First-principles data

crystal  space group  system  functional  remark  result  expt.
La₄N₂Te₃  C2/c, No. 15  -  N12-SX  -  computed band gap 1.78 eV  -
Be₂Cd₂SSe₃  P3m1, No. 156  -  r2SCAN  -  volume 21.9 A^3/atom  -
zirconium titanium tin sulfide (ZrTiSnS₆)  Cm, No. 8  -  r2SCAN+rVV10  -  CBM effective mass 0.74 m₀  -
Si₂CGe  Fmm2, No. 42  -  PBEsol  without LO-TO splitting  highest Γ-point phonon frequency 682 cm-1  -
zinc-blende aluminum monophosphide  F-43m, No. 216  -1.5% biaxial strain in the (111) plane  PBEsol  -  lowest optical phonon frequency at Γ (imaginary shown as negative) 442.8 cm-1; mean clamped-ion dielectric constant 8.293; average lattice thermal conductivity at 300 K 84.38 W/(m·K); κ_L perpendicular to c at 300 K 84.01 W/(m·K); lattice thermal conductivity κ_L along c at 300 K 85.14 W/(m·K); mean κ_lat of the monoisotopic crystal at T = 300 K 84.38 W/(m·K)  unstrained AlP (F-43m): electronic permittivity = 7.54; unstrained AlP (cubic, F-43m): thermal conductivity = 92 W/(m K); unstrained AlP (zincblende, F-43m): thermal conductivity = 0.9 W/(cm K)
chalcopyrite zinc germanium diarsenide  -  -  r2SCAN-L  -  volume 22.8 A^3/atom  volume = 22.40 Å³/atom (diffraction)
LaAg2GaS4  I-4  -  r2SCAN  -  direction-averaged hole mass m_h (harmonic mean) 1.703 m₀  -
cesium gold bromide (Cs₅AuBr₄)  I4/mmm, No. 139  -  r2SCAN+D3(BJ)-ATM  -  direction-averaged hole mass m_h (harmonic mean) 0.956 m₀  -
magnesium zinc cadmium telluride (MgZn₂CdTe₄)  Pm, No. 6  -  revPBE0  -  computed E_g^dir 2.797 eV; Hill shear modulus 18.05 GPa; E_Hill 47.11 GPa; ν_VRH 0.305; polycrystalline longitudinal sound velocity 3.587 km s⁻¹; transverse acoustic velocity v_T in polycrystalline form 1.899 km s⁻¹  -
Hf5Pt3  P-4m2  -  LDA (VWN)  -  density of electronic states g(E) within roughly 0.2 eV on either side of the Fermi level 0.726 states/eV per atom  -
Ag4Zn2InGa  Cmmm  -0.75% uniaxial strain along [001]  HSE06  -  volume 17.4 A^3/atom  -
Pt₄AsP₆N  P1, No. 1  -  LAK  doubtful  direction-averaged hole mass m_h (harmonic mean) 0.261 m₀  -
Mg2CdSnS4  R3m  on the lattice of Mg2CdZnS4  HSE06  -  computed band gap 1.17 eV  -
indium aluminum antimonide (In₂AlSb₃)  P3m1, No. 156  -  r2SCAN  without LO-TO splitting  highest Γ-point phonon frequency 311 cm-1  -
Hf2TiRh3  P4/mmm  -  PBEsol  without LO-TO splitting  highest Γ-point phonon frequency 234 cm-1  -
YNiSi  P-6m2  -  PBEsol  -  lowest optical phonon frequency at Γ (imaginary shown as negative) 161.1 cm-1  -
Y4Al2O  I4/mmm  -  HSE12  -  volume 24.1 A^3/atom  -
Ag2LiAsTe4  I-4  -  r2SCAN  -  highest zone-center phonon frequency of the computed cell 341.6 cm-1  -
strontium copper germanide (SrCuGe₃)  I4mm, No. 107  -  r2SCAN  -  D_calc 6.145 g/cm3; nearest-neighbor distance averaged over all atoms 2.637 angstrom; lattice parameter along the a axis 4.459 angstrom; length of lattice vector c 10.03 angstrom; Cu-site bond length averaged over the 5 nearest neighbours 2.478 angstrom  -
Ga₃P₂As  P3m1, No. 156  +3% biaxial strain in the (0001) plane  r2SCAN0  -  computed E_g^dir 2.483 eV  -
intermetallic HfNbRh₆  P4/mmm, No. 123  -  PBEsol  -  elastic modulus C33 407.3 GPa; elastic modulus C44 187.5 GPa; ν_VRH 0.264; polycrystalline longitudinal sound velocity 6.019 km s⁻¹; transverse acoustic velocity v_T in polycrystalline form 3.410 km s⁻¹; θ_D^el 463.2 K  -
ordered RhZn₀.₅Mg₀.₅  P4/mmm, No. 123  -  SCAN  -  volume 13.8 A^3/atom  -
calcium yttrium sulfide (CaYS₂)  P6₃/mmc, No. 194  -  PBEsol  without LO-TO splitting  highest Γ-point phonon frequency 298 cm-1  -
La₂SeSCl₂  Pmn2₁, No. 31  -  PBEsol  -  ε(0) 19.5  -
magnesium zinc telluride (MgZn₂Te₃)  Cmc2₁, No. 36  -  CAM-B3LYP  without LO-TO splitting  highest Γ-point phonon frequency 253 cm-1  -
Zn₂CaPCl₃  Pm, No. 6  -  PET-OMAD-S+D3(BJ) (machine-learned potential)  -  Hill shear modulus 13.70 GPa; E_Hill 36.47 GPa; ν_VRH 0.331; polycrystalline longitudinal sound velocity 4.113 km s⁻¹; transverse acoustic velocity v_T in polycrystalline form 2.067 km s⁻¹; θ_D^el 243.4 K  -
intermetallic V₄Nb₃  I4/mmm, No. 139  -  PBEsol  without LO-TO splitting  highest Γ-point phonon frequency 250 cm-1  -
ordered Sc₀.₂₅Al₀.₇₅N  R3m, No. 160  -  r2SCAN+D3(BJ)  without LO-TO splitting  highest Γ-point phonon frequency 841 cm-1  -
Pt₂Hf₃SSe₉  P3m1, No. 156  -  r2SCAN+rVV10  -  formation energy from the elements -1.13 eV per atom  -
Rb₄Fr₂I₅Br  C2/m, No. 12  -  PBEsol  -  ε(0) 5.7  -
indium bismuth sulfide (InBiS)  P2₁/m, No. 11  -  PBEsol  without LO-TO splitting  highest Γ-point phonon frequency 281 cm-1  -
AlGa₂P₂Sb  P3m1, No. 156  at 1.5 GPa  r2SCAN  -  volume 22.5 A^3/atom  -